r²SCAN gives Ba2AsSe (space group I41/amd) a volume of 38.3 Å³ per atom.
r2SCAN+rVV10 gives MgZnAs₂ (space group P2₁2₁2₁) a volume of 20.5 Å³ per atom.
vdW-DF3-opt2 predicts that CuSbTe (space group C2/m) has a volume of 27.6 Å³ per atom.
r²SCAN gives NbPd2Pt (space group I-4m2) a volume of 15.4 Å³ per atom.
r²SCAN predicts that ZnMoN₂ (space group P6₃/mmc) has a volume of 9.8 Å³ per atom.
GGA-PBEsol gives Mg₃HfPd₄Cd₂ (space group C2/m) a volume of 17.2 Å³ per atom.
r²SCAN predicts that YbCN₂ (space group R3̄m) has a volume of 14.1 Å³ per atom.
r²SCAN predicts that Cu7Zr16N16Se12 (space group Pm) has a volume of 15.5 Å³ per atom.
r²SCAN gives Ca17CuMo5ReO36 (space group P1) a volume of 13.8 Å³ per atom.
r2SCAN+rVV10 predicts that BaLa₇As₆SeS (space group Pmmm) has a volume of 29.6 Å³ per atom.
r²SCAN predicts that ZnInF3 (space group Pm-3m) has a volume of 14.0 Å³ per atom.
HSE gives chalcopyrite zinc germanium diarsenide a volume of 22.8 Å³ per atom. When it is measured, the volume is 22.40 Å³/atom (diffraction).
HSE06+D3 predicts that KInS₂ (space group C2/c) has a volume of 26.7 Å³ per atom. Measurements on it find a volume of 27.91 Å³/atom (diffraction).
r2SCAN+U predicts that Ca7NdAl4Ta4O24 (space group P1) has a volume of 11.2 Å³ per atom.
r2SCAN+U gives Fe₃CrV₄O₁₆ (space group C2) a volume of 12.0 Å³ per atom.
r2SCANh gives V₂RuOs₂Te (space group I4/mmm) a volume of 18.0 Å³ per atom.
r2SCANh predicts that Ag₃₂OsO₂(N₂SO₂)₇N₂ (space group P1) has a volume of 15.2 Å³ per atom.
r²SCAN gives TaN (space group P63/mmc) a volume of 10.6 Å³ per atom. Experiment gives TaN (P63/mmc) a volume of 9.89 Å³/atom (diffraction).
r²SCAN predicts that NH₄MgF₃ (space group I4/mcm) has a volume of 7.4 Å³ per atom.
r²SCAN predicts that alpha-cristobalite SiO2 (space group P41212) has a volume of 14.3 Å³ per atom. As measured, SiO2 (P41212) has a volume of 14.11 Å³/atom (10 K, diffraction).
r²SCAN predicts that CaMgSn (space group Pnma) has a volume of 26.9 Å³ per atom. As measured, it has a volume of 26.68 Å³/atom (diffraction).
r2SCAN+U predicts that Ba16CrV7F48 (space group P-1) has a volume of 17.1 Å³ per atom.
r²SCAN predicts that Ag2Se (space group Cmcm) has a volume of 19.2 Å³ per atom. In experiments on Ag2Se (P212121), the volume is 19.86 Å³/atom (290 K, diffraction).
HSE06+D3 predicts that CaIn2Se4 (space group Pnma) has a volume of 23.6 Å³ per atom.